Computed values

GGA-PBEsol predicts that the indium gallium nitride In5GaN6 (P2/m) (remark: without LO-TO splitting) has a highest-frequency Γ mode without LO–TO splitting of 571 cm^-1.

HSE predicts that the indium gallium aluminum antimonide InGa3AlSb5 (R3m) has a computed minimum direct band gap of 0.443 eV.

HSE gives LaSH (P-6m2) a computed minimum direct band gap of 3.476 eV.

HSE predicts that α-vanadium pentoxide (-3% biaxial strain in the (100) plane) has a computed minimum direct band gap of 3.544 eV. In experiments on unstrained V2O5 (Pmmn), the smallest direct gap is 2.3 eV (powder, diffuse reflectance).

LDA gives the strontium silver phosphide SrAg2P2 (I4/mmm) a density of states N(E) averaged over approximately EF ± 0.2 eV of 0.373 states/eV per atom.

r²SCAN predicts that Li4TiS4 (I-42m) (remark: without LO-TO splitting) has a highest-frequency Γ mode without LO–TO splitting of 500 cm^-1.

r²SCAN predicts that FeB-type titanium monosilicide (+3.38% shear strain between [100] and [010]) has a density of states N(E) averaged over approximately EF ± 0.2 eV of 0.278 states/eV per atom, an E_strain of 8.102 meV atom⁻¹ and a stress in shear of 5.193 GPa.

SevenNet-l3i5 (machine-learned potential) gives Rh2Ni3 intermetallic (Immm) (-1% biaxial strain in the (100) plane) an E_strain of 2.759 meV atom⁻¹ and a half-trace of the in-plane stress tensor (compression negative) of -3.536 GPa.

GGA-PBEsol predicts that NbWAu2 intermetallic (Pmmm) has a formation energy per atom of 0.13 eV atom⁻¹.

vdW-DF3-opt1 predicts that ordered ZrS1.75Te0.25 (R3m) has a formation energy per atom of -1.61 eV atom⁻¹.

MACE-MPA-0 (machine-learned potential) gives the copper silver oxide Cu3Ag3O2 (P1) a transverse acoustic velocity vT in polycrystalline form of 1.781 km s⁻¹ and a Debye characteristic temperature from elastic data of 251.8 K.

PET-OMat-S (machine-learned potential) gives Au3AgZn4 intermetallic (R-3m) (remark: without LO-TO splitting) a highest-frequency Γ mode without LO–TO splitting of 150 cm^-1.

PET-OMat-S (machine-learned potential) predicts that ScFeGa5 (P4/mmm) has a mean atomic volume of 16.4 Å^3/atom.

r²SCAN gives HfSi3CGe3 (Pmm2) a formation energy per atom of 0.07 eV atom⁻¹.

GGA-PBEsol gives RuPdGa2 intermetallic (P4/mmm) a density of states N(E) averaged over approximately EF ± 0.2 eV of 0.355 states/eV per atom, a Voigt–Reuss–Hill shear modulus of 69.72 GPa, a modulus of elasticity (Hill average) of 187.2 GPa, an elastic constant C11 of 300.1 GPa, an elastic constant C12 of 131.7 GPa and an elastic constant C13 of 162.0 GPa.

optB86b-vdW gives SrCd5 intermetallic (P6/mmm) a density of states N(E) averaged over approximately EF ± 0.2 eV of 0.377 states/eV per atom.